Calculated properties

[r2SCAN+rVV10] CuPd4In [Cmmm]: mean atomic volume = 14.9 Å³/atom
[MS-PBEl] Sr3PbTi2O9 [No. 164]: effective mass of electrons = 0.53 mₑ
[DFT (r2SCAN)] Yb2H3Br [No. 164]: bulk modulus B = 54 GPa
[PBEsol+D3(BJ)] stannite Cu2CdGeSe4 [No. 121], -2% (001) biaxial strain: computed band gap = 0.00 eV [observed: unstrained Cu2CdGeSe4 (α, stannite type, I-42m): band gap = 1.2 eV]
[SevenNet-l3i5 (machine-learned potential)] GaIn5N3Sb3 [No. 25] (remark: doubtful: it relaxed to a cell whose proportions differ from the given one's by over 8%): formation energy = 0.17 eV per atom
[vdW-DF-C09] Pb2ScTaO6 [No. 123] (remark: doubtful): orientationally averaged effective hole mass (harmonic average) = 0.484 mₑ
[PET-MAD-S 1.6 (machine-learned potential)] CoIn3 [No. 136], -1.6% (100) biaxial strain: mean atomic volume = 20.1 Å³/atom [observed: unstrained CoIn3 (P42/mnm): volume = 20.68 Å³/atom (diffraction)]
[PET-MAD-S 1.6 (machine-learned potential)] Sc4Te3Se [Fm-3m] (remark: doubtful): isotropic aggregate V_S = 2.414 km/s, Debye temperature Θ_D from the average sound velocity = 277.5 K